Calculated properties

formula	space group	case	functional	remark	result	experiment
SrAsBr	Pnma, no. 62	-	DFT (PBE)	-	theoretical density 4.74 g/cm³; energy above the convex hull of competing phases 48 meV atom⁻¹; cohesive energy 3.40 eV/atom	-
TlTiSe2	R3m, no. 160	-	r2SCAN+rVV10	-	ΔHf -1.03 eV/atom	-
Zn2Cr3O8	R-3m, no. 166	-	r2SCAN+U	the magnetic order is undecided	largest site-resolved magnetic moment 1.81 μB; saturation magnetisation μ_0M_s 0.00 T; energy by which FM order is favored over the best competing order 0.0 meV per magnetic atom	-
brannerite-type CuV2O6	C2/m, no. 12	-	DFT (r2SCAN)	-	largest site-resolved magnetic moment 0.66 μB; saturation magnetisation μ_0M_s 0.00 T; energy by which FM order is favored over the best competing order -4 meV per magnetic atom	CuV2O6 (triclinic, P-1): ordered moment = 0.7 μB (for Cu, 0 K, powder neutron diffraction with NMR extrapolation)
Cs3Zn2W2Cl13	Cm, no. 8	-	r2SCAN+U+rVV10	-	theoretical density 4.11 g/cm³	-
MgMnNi4	F-43m	-	DFT (r2SCAN)	-	magnetization M 0.99 μB/atom	-
Rb2LiMoCl6	R3, no. 146	-	r2SCAN+U+rVV10	the magnetic order is undecided	magnetization M 0.10 μB/atom	-
OsTeSe	Pmn2_1, no. 31	-	hybrid DFT (HSE06)	-	calculated energy band gap 1.26 eV	-
Ba2LaRuO6	P2_1, no. 4	-	DFT (r2SCAN)	-	calculated Eg^dir 1.66 eV	-
LiLa4AuO8	Cmmm, no. 65	-	DFT (r2SCAN)	-	theoretical density 7.13 g/cm³; energy above the convex hull of competing phases -25 meV atom⁻¹; cohesive energy 6.08 eV/atom	-
CaIr3Si2	Imma	-	DFT (r2SCAN)	-	calculated energy band gap 0.00 eV	-
MnFe2SiN4	Pmn2_1, no. 31	-	DFT (r2SCAN)	-	theoretical density 4.74 g/cm³; cohesive energy 5.10 eV/atom	-
LiSm2IrO6	P21/c	-	DFT (PBE)	-	atomic volume 12.0 A^3/atom	volume = 11.79 Å³/atom (diffraction)
K2RuTaO6	P4/mmm	-	DFT (r2SCAN)	-	theoretical density 6.20 g/cm³; cohesive energy 5.45 eV/atom	-
K2CoO3	C2/m, no. 12	-	r2SCAN+rVV10	-	theoretical density 2.98 g/cm³; energy above the convex hull of competing phases 35 meV atom⁻¹; cohesive energy 4.06 eV/atom	-
LiCoPdF6	Cmmm, no. 65	element: Co	r2SCAN+U+V	-	average linear-response Hubbard U (r2SCAN) 5.05 eV; average intersite interaction V with the ligands from r2SCAN linear-response theory 0.63 eV	-
PuMnH8	Fm-3m, no. 225	-	DFT (r2SCAN)	-	magnetization M 0.47 μB/atom	-
Pd4S	I4_1/amd, no. 141	-	r2SCAN+rVV10	-	ΔHf -0.10 eV/atom	Pd4S (P-421c): formation enthalpy = -67 kJ/mol (298 K)
BeH(BH4)	I212121	-	hybrid DFT (HSE06)	-	calculated Eg^dir 7.02 eV	-
TaW4SiB2	I4/mcm, no. 140	-	DFT (PBE)	-	theoretical density 15.39 g/cm³; energy above the convex hull of competing phases 30 meV atom⁻¹; cohesive energy 7.69 eV/atom; DOS at EF 0.51 per eV per atom	-
Cr3O2	C2/m, no. 12	-	r2SCAN+U	-	ΔHf -1.30 eV/atom	-
LiBS2	Fmmm, no. 69	-	DFT (r2SCAN)	-	magnetization M 0.00 μB/atom	-
TiBe2H2	P6/mmm, no. 191	-	DFT (PBE)	-	atomic volume 7.2 A^3/atom	-
Sr4N2Cl5	Immm, no. 71	-	r2SCAN+rVV10	-	magnetization M 0.00 μB/atom	-